Computed values

With optB88-vdW, we obtain for hexagonal TaMoS4 (space group P-6m2, no. 187) (+1% isotropic strain within the (0001) plane) (remark: without LO-TO splitting) a highest Γ-point phonon frequency of 427 cm^-1.

When GeO2 (P42/mnm) is measured, the band gap is 4.68 eV (rutile, 10 K, optical absorption). With B3LYP, we obtain for rutile GeO2 (space group P42/mnm) a computed min. direct gap of 3.707 eV.

With mBJ, we obtain for monoclinic Zn2GaIn3O8 (space group Cm, no. 8) a reciprocal of the direction-averaged inverse hole effective mass of 1.617 m_0.

Calculations on zircon-type ThGeO4 with DFT-PBEsol yield a computed min. direct gap of 4.070 eV.

With LAK, we obtain for monoclinic ZrTiSi2 (space group P2/m, no. 10) an average volume per atom of 16.6 Å3/atom.

With DFT (LDA), we obtain for a freestanding sheet of MoSeTe (biaxial in-plane strain ε = +1.5%) (remark: without LO-TO splitting) a highest Γ-point phonon frequency of 327 cm^-1.

With HSE06@PBE, we obtain for tetragonal LuYAl2O6 (space group P4/mmm, no. 123) a computed min. direct gap of 4.995 eV.

With PET-MAD-S 1.6 (machine-learned potential), we obtain for rhombohedral Cu2SnWO6 (space group R-3, no. 148) a lowest ω_opt(Γ) (< 0 if imaginary) of 90.11 cm^-1.

Calculations on Ni8CN (space group P4/mmm) (spins alternating (100) planes) with DFT-PBEsol yield a DOS within ~0.2 eV of EF of 1.555 states/eV per atom, a spin polarization near EF of -48.97 % and a maximum spin magnetic moment on a single atom of 0.685 Bohr magnetons.

In experiments on ScAlO3 (perovskite, Pnma), the shear modulus is 140 GPa (isotropic aggregate value). Calculations on ScAlO3 (space group R3c) with DFT-PBEsol yield a reciprocal of the direction-averaged inverse hole effective mass of 1.085 m_0, a GH of 103.3 GPa, a Hill-averaged Young's modulus of 262.3 GPa, a C11 of 382.5 GPa and a C12 of 177.4 GPa.

As measured, LiMgPtSn (F-43m) has a volume of 16.36 Å³/atom (diffraction). Calculations on cubic LiMgPtSn (space group F-43m, no. 216) with DFT-PBEsol yield an average volume per atom of 16.5 Å3/atom.

Calculations on LiCr8O13 (space group R-3) with PBE+U yield an average volume per atom of 11.1 Å3/atom.

Calculations on CoNi3Si8 (space group C2/m) (-1% uniaxial strain along [010]) with DFT-PBE yield a DOS within ~0.4 eV of EF of 0.221 states/eV per atom, an energy difference ΔE with respect to the unstrained lattice of 0.782 meV per atom and a uniaxial tensile stress (negative in compression) of -1.751 GPa.

With DFT-PBEsol, we obtain for orthorhombic HfSnO4 (space group Cmmm, no. 65) (+0.8% isotropic strain within the (001) plane) a lowest ω_opt(Γ) (< 0 if imaginary) of 119.8 cm^-1.

With MACE-MPA-0 (machine-learned potential), we obtain for rhombohedral Sc2In2AlN5 (space group R3m, no. 160) a C44 of 98.86 GPa, a Poisson's ratio νH in the Hill approximation of 0.254, a longitudinal sound speed in the polycrystalline material of 7.455 km/s, a vt (polycrystal) of 4.282 km/s and a Debye temperature ΘD from the average sound velocity of 626.9 K.

With DFT-r2SCAN, we obtain for tetragonal CaZn3O4 (space group I-42m, no. 121) (uniaxial [100] strain of +1%) an average volume per atom of 13.1 Å3/atom.